Q: What does r2SCAN give for CaMgZnAl [#216] (under 1.5 GPa)?
A: The mean atomic volume is 20 A^3/atom.

Q: What does r2SCAN+D3(BJ) give for scandium digermanide [#63] (under biaxial strain of +2% in the (001) plane)?
A: The mean atomic volume is 19 A^3/atom.

Q: What does PBEsol give for BeZnTe2 [#160] (under biaxial strain of +4.5% in the (0001) plane)?
A: The mean atomic volume is 27 A^3/atom.

Q: What does HSE06 give for NbPt [Pmma]?
A: The mean atomic volume is 16 A^3/atom.

Measurements on TiO (Fm-3m) find a volume of 9.11 Å³/atom (diffraction).
Q: What does r2SCAN give for epsilon-titanium monoxide?
A: The mean atomic volume is 10 A^3/atom.

Q: What does PBEsol give for Ti2Pt2Ni2InAl [#115]?
A: The mean atomic volume is 14 A^3/atom.

Q: What does SevenNet-0 (machine-learned potential) give for ZrTi2B2 [I4/mmm]?
A: The mean atomic volume is 13 A^3/atom.

Task: estimate the r2SCAN result for Cs2CuCl [Cmcm].
Answer: mean atomic volume 42 A^3/atom

Task: estimate the r2SCAN result for TaPt [#63].
Answer: mean atomic volume 17 A^3/atom

Q: What does r2SCAN give for Ga2AlP2Sb [#119]?
A: The mean atomic volume is 23 A^3/atom.

Task: estimate the GAM result for Mg3Y3IrSi2 [P-62m].
Answer: mean atomic volume 21 A^3/atom

Task: estimate the WC result for LaGaAl [P-6m2].
Answer: mean atomic volume 24 A^3/atom

Q: What does PBEsol give for copper(III) fluoride [#182]?
A: The mean atomic volume is 11 A^3/atom.

Task: estimate the r2SCAN result for CaCP2 [#166].
Answer: mean atomic volume 27 A^3/atom

Measurements on PbFBr (P4/nmm) find a volume of 22.10 Å³/atom (diffraction).
Task: estimate the r2SCAN+rVV10 result for PbFBr [#11].
Answer: mean atomic volume 26 A^3/atom

Q: What does TM give for SrCu2O2 [#141]?
A: The mean atomic volume is 14 A^3/atom.